First-principles data

In2Ga4AsP3Sb2 (C2) / r²SCAN (remark: without LO-TO splitting) / highest optical phonon frequency at Γ: 332 cm-1
BaPdAs2 (Cmcm) / GGA-PBEsol (remark: without LO-TO splitting) / highest optical phonon frequency at Γ: 199 cm-1
B20 nickel monosilicide, uniaxial strain ∥ [001]: +2.4%, transverse dimensions constant / r²SCAN (remark: without LO-TO splitting) / highest optical phonon frequency at Γ: 373 cm-1; vs lab value: NiSi (Pnma): highest zone-centre phonon = 398 cm⁻¹ (film, Raman scattering at room temperature)
NbRh2Al3 (P4/mmm), +1% biaxial strain in the (001) plane / HSE06 (remark: without LO-TO splitting) / highest optical phonon frequency at Γ: 413 cm-1
PbSi4C5 (I-4m2) / GGA-PBEsol (remark: without LO-TO splitting) / highest optical phonon frequency at Γ: 854 cm-1
Ti7MnGe4 (C2/m), +1.6% (001) biaxial strain / PET-OMAD-S (machine-learned potential) (remark: without LO-TO splitting) / highest optical phonon frequency at Γ: 359 cm-1
ordered Ga0.8Al0.2Sb0.6As0.4 (Imm2) / SevenNet-0 (machine-learned potential) (remark: without LO-TO splitting) / highest optical phonon frequency at Γ: 294 cm-1
ordered AlAs0.5Sb0.5 (Pmm2) / PET-OMAD-S (machine-learned potential) (remark: without LO-TO splitting) / highest optical phonon frequency at Γ: 351 cm-1
SrV2O6 (strontium metavanadate) (C2/m), in the BaV2O6 lattice / HSE06 (remark: without LO-TO splitting) / highest optical phonon frequency at Γ: 1022 cm-1
ordered Cd0.8Zn0.2Se0.4Te0.6 (R3m) / SG4 (remark: without LO-TO splitting) / highest optical phonon frequency at Γ: 194 cm-1
ZrNi2Hg3 (P6/mmm) / GGA-PBEsol (remark: without LO-TO splitting) / highest optical phonon frequency at Γ: 268 cm-1
BaIn2Ga2 (I4/mmm) / GGA-PBEsol (remark: without LO-TO splitting) / highest optical phonon frequency at Γ: 214 cm-1
Ta2GaC MAX phase / r²SCAN (remark: without LO-TO splitting) / highest optical phonon frequency at Γ: 667 cm-1
MgHf3O4 (Pm-3m) / GGA-PBEsol (remark: without LO-TO splitting) / highest optical phonon frequency at Γ: 382 cm-1
GeSi2 (I4_1/amd), pressurized to 0.5 GPa / r²SCAN (remark: without LO-TO splitting) / highest optical phonon frequency at Γ: 493 cm-1
InSbS4 (P2/m), -1.5% uniaxial strain along [010] / optPBE-vdW (remark: without LO-TO splitting) / highest optical phonon frequency at Γ: 327 cm-1
Ag2NaInBr4 (P2/m) / HSE06 (remark: without LO-TO splitting) / highest optical phonon frequency at Γ: 124 cm-1
ordered HgS0.25Se0.5Te0.25 (Pmm2) / GGA-PBEsol (remark: without LO-TO splitting) / highest optical phonon frequency at Γ: 223 cm-1
CdIn4P4Se (R3m) / HSE06 (remark: without LO-TO splitting) / highest optical phonon frequency at Γ: 331 cm-1
YCd2AsO6 (R3), in the YCd2SbO6 lattice / r²SCAN (remark: without LO-TO splitting) / highest optical phonon frequency at Γ: 652 cm-1
LaSc2NC2 (P-3m1) / r²SCAN (remark: without LO-TO splitting) / highest optical phonon frequency at Γ: 505 cm-1
BaSrCa2Sb2O (I4mm), -3.6% (001) biaxial strain / HSE06 (remark: without LO-TO splitting) / highest optical phonon frequency at Γ: 325 cm-1
ordered LaCuGe0.5Sn0.5 (P-6m2) / PET-OMAD-S (machine-learned potential) (remark: without LO-TO splitting) / highest optical phonon frequency at Γ: 201 cm-1
SrCaZrPbO6 (R3), -1.6% axial strain in the [1-100] direction / r²SCAN (remark: without LO-TO splitting) / highest optical phonon frequency at Γ: 716 cm-1